DFT results

Within DFT-PBEsol, RuRhCo [P3m1] is found to have a heat of formation of 0.06 eV per atom.

La2YIn3Se6 [C2/m, #12] was studied in DFT-HSE06 (remark: doubtful: it includes the strain energy of another functional's geometry), where its heat of formation equals -1.51 eV per atom.

Sr2Te3 [P-1, #2] was studied in r²SCAN+D3(BJ), where its heat of formation equals -1.53 eV per atom.

Cr2Se2ClI [Pmm2] was studied in rev-vdW-DF2, where its heat of formation equals -0.68 eV per atom.

Within DFT-PBEsol, Mo2Ni7 [C2/m, #12] (remark: doubtful: it relaxed to a cell whose proportions differ from the given one's by over 8%) is found to have a heat of formation of -0.04 eV per atom.

Within vdW-DF2, MnFeCo3Ni3 [Cccm, #66] is found to have a heat of formation of -0.02 eV per atom.

TaNiAgAl [F-43m, #216] was studied in DFT (LDA), where its heat of formation equals -0.03 eV per atom.

Within DFT-HSE06, Zn3STe2 [I212121, #24] is found to have a heat of formation of -0.49 eV per atom.

Within DFT-PBEsol, ordered CdS0.5Te0.5 [R3m, #160] is found to have a heat of formation of -0.45 eV per atom.

Within DFT-PBEsol, GaAl4P2As3 [I-4m2, #119] is found to have a heat of formation of -0.45 eV per atom.

Ga2Ti2O7 [C2/m, #12] was studied in SCAN+rVV10, where its heat of formation equals -2.73 eV per atom.

Within MS-B86bl, Ir2Co8NiRh [C2, #5] (remark: doubtful: it includes the strain energy of another functional's geometry) is found to have a heat of formation of 0.03 eV per atom.

ScMoN2 [R-3m, #166] was studied in WC (remark: doubtful: it includes the strain energy of another functional's geometry), where its heat of formation equals -1.30 eV per atom.

Within DFT-PBEsol, SrAuSn2Ge [I4mm] is found to have a heat of formation of -0.48 eV per atom.

Nb3CrAl2C2 [P3m1, #156] was studied in DFT-HSE06, where its heat of formation equals -0.38 eV per atom.

HfTi2SiO8 [Immm, #71] was studied in DFT-PBEsol, where its heat of formation equals -3.03 eV per atom.

Ga3B3As4Bi2 [P3m1, #156] was studied in DFT-r2SCAN, where its heat of formation equals 0.11 eV per atom.

Ca2Au2Cd3 [C2/m, #12] was studied in BEEF-vdW, where its heat of formation equals -0.51 eV per atom.

ReSSe [P3m1, #156] was studied in DFT (LDA) (remark: doubtful: it relaxed to a cell whose proportions differ from the given one's by over 8%), where its heat of formation equals -0.30 eV per atom.

Within DFT (LDA), Pb2LaNbO6 [C2/m] (remark: doubtful: it includes the strain energy of another functional's geometry) is found to have a heat of formation of -2.52 eV per atom.

Within DFT-PBEsol, Cu3ZnAl2 [P4/mmm, #123] is found to have a heat of formation of -0.17 eV per atom.

PtNi [Pmmn, #59] was studied in SevenNet-l3i5 (machine-learned potential), where its heat of formation equals 0.03 eV per atom. As measured, PtNi (P4/mmm) has a formation enthalpy of -19 kJ/mol, or -0.096 eV/atom (298 K, calorimetry).

Within PBEsol+D3(BJ), Au6CdBi [Pmm2, #25] (remark: doubtful: it includes the strain energy of another functional's geometry) is found to have a heat of formation of -0.07 eV per atom.

Within r²SCAN+D3(BJ), Zr3Pt2S7Se3 [P3m1, #156] is found to have a heat of formation of -1.24 eV per atom.

Within DFT-PBEsol, Ba4MgIn3 [R-3m, #166] is found to have a heat of formation of -0.34 eV per atom.

AuInO2 [P63/mmc, #194] was studied in DFT-r2SCAN, where its heat of formation equals -1.20 eV per atom.

Within r²SCAN-L, GaSe (gallium selenide) [Fm-3m, #225] is found to have a heat of formation of -0.37 eV per atom. In the lab, GaSe (phase not stated) shows a formation enthalpy of -161.2 kJ/mol, or -0.8354 eV/atom.

Pt5Ni4 [C2/m] was studied in PET-OMat-S (machine-learned potential), where its heat of formation equals -0.07 eV per atom.

Within r²SCAN+D3(BJ), C14H14Cl2N2OHg [P-1, #2] is found to have a heat of formation of -0.18 eV per atom.

Zr6RuSi2 [P-62m, #189] was studied in WC (remark: doubtful: it includes the strain energy of another functional's geometry), where its heat of formation equals -0.61 eV per atom.

Within MACE-MPA-0 (machine-learned potential), ScSe4 [P4/mcc, #124] is found to have a heat of formation of -0.77 eV per atom.

Within MACE-MPA-0 (machine-learned potential), TaRuFeTl [F-43m, #216] is found to have a heat of formation of 0.18 eV per atom.